Simulation summary

KIrF6 (R-3m)
functional: mTASK
magnetic moment: 0.25 μB per atom

Zr2Ta2CoIrSi4 (C222, orthorhombic)
functional: BLYP
magnetic moment: 0.12 μB per atom

CrAsSiO (P4/nmm)
functional: PBEsol+SOC
magnetic moment: 0.00 μB per atom

MnTe (F-43m), on the lattice of MgTe
functional: PBEsol+SOC
magnetic moment: 2.49 μB per atom

Ag2FePbS4 (Fmm2, orthorhombic)
functional: hybrid DFT (HSE06)
magnetic moment: 0.00 μB per atom

CaReF6 (R-3), +2% biaxial strain in the (11-20) plane
functional: DFT-LDA
magnetic moment: 0.38 μB per atom

CrFeF6 (R-3, rhombohedral)
functional: mTASK
remark: not the ground state
magnetic moment: 1.00 μB per atom

MnGaGe (P4/nmm, tetragonal), under biaxial strain of -3.6% in the (100) plane
functional: DFT (r2SCAN)
magnetic moment: 0.93 μB per atom
experimental value: unstrained MnGaGe (P4/nmm): net moment = 0.553 μB/atom (at 4.2 K, from the saturation magnetisation)

Er3InO (Pm-3m, cubic)
functional: DFT (PBEsol)
magnetic moment: 1.43 μB per atom

CuAgCoBr4 (I-4)
functional: r²SCAN+rVV10
magnetic moment: 0.43 μB per atom

Nd2AuZnSi2 (P-6m2), at 2 GPa
functional: hybrid DFT (HSE06)
remark: doubtful: the run may have ended in a false, metastable or unconverged electronic or spin state
magnetic moment: 1.22 μB per atom

Re2CoZn (P4mm, tetragonal)
functional: DFT (PBEsol)
magnetic moment: 0.17 μB per atom

stannite-type CuMn2InSe4 (I-42m, tetragonal), under biaxial strain of -2.25% in the (001) plane
functional: DFT (PBEsol)
magnetic moment: 0.00 μB per atom

CoPdNi4 (F-43m, cubic)
functional: vdW-DF-cx
remark: doubtful
magnetic moment: 0.76 μB per atom

MoCo4Al3 (P4/mmm)
functional: PBEsol+SOC
magnetic moment: 0.38 μB per atom

ScNiF6 (R-3, rhombohedral)
functional: hybrid DFT (HSE06)
magnetic moment: 0.38 μB per atom

VO2 (Fm-3m, cubic), using the CrO2 cell parameters
functional: PBEsol+U+SOC
magnetic moment: 0.33 μB per atom

MnCu (P4/mmm, tetragonal)
functional: r²SCAN+rVV10
magnetic moment: 0.00 μB per atom

PrAuSn (P63mc), on the lattice of PrAuGe
functional: optPBE-vdW
magnetic moment: 0.71 μB per atom

Cd2MnI5Cl (Cm, monoclinic), uniaxial strain ε = -3% along [100]
functional: DFT-LDA
magnetic moment: 0.56 μB per atom

VBiTe (Pmn2_1, orthorhombic)
functional: DFT (r2SCAN)
remark: not the ground state
magnetic moment: 0.83 μB per atom

TaNbMoNi (F-43m, cubic), using the TaNbMoRh cell parameters
functional: hybrid DFT (HSE06)
magnetic moment: 0.46 μB per atom

RbRuF6 (R-3m, rhombohedral)
functional: DFT (r2SCAN)
magnetic moment: 0.38 μB per atom

VFeSb (P63/mmc), +1.5% uniaxial strain along [1-100]
functional: HISS
remark: doubtful
magnetic moment: 0.98 μB per atom

Sc2ZrTiIn2 (P-3m1, trigonal)
functional: optB86b-vdW
magnetic moment: 0.41 μB per atom

AgCuF6 (R-3), +2.4% biaxial strain in the (11-20) plane, other dimensions held
functional: DFT (PBEsol)
magnetic moment: 0.00 μB per atom

VPt2Al (Fm-3m)
functional: BLYP
magnetic moment: 0.50 μB per atom

MoPt2Ni (P4/mmm, tetragonal)
functional: BLYP
magnetic moment: 0.23 μB per atom

L10 NiFe (P4/mmm)
functional: DFT-LDA
magnetic moment: 1.44 μB per atom
experimental value: Fe0.5Ni0.5 (alloy, Fm-3m): saturation moment per atom = 1.56 μB (single crystal, 300 K, disordered, volume magnetization)

Mn3Sn (P4mm, tetragonal)
functional: DFT-LDA
magnetic moment: 0.00 μB per atom

DyMn2O6 (P-31m, trigonal)
functional: DFT (r2SCAN)
remark: not the ground state
magnetic moment: 1.16 μB per atom

D019 Fe3Sn (P6_3/mmc, hexagonal), under biaxial strain of +1.2% in the (0001) plane
functional: hybrid DFT (HSE06)
magnetic moment: 2.19 μB per atom
experimental value: unstrained Fe3Sn (P63/mmc): saturation moment per atom = 1.7 μB (single crystal, 2 K, SQUID magnetometry)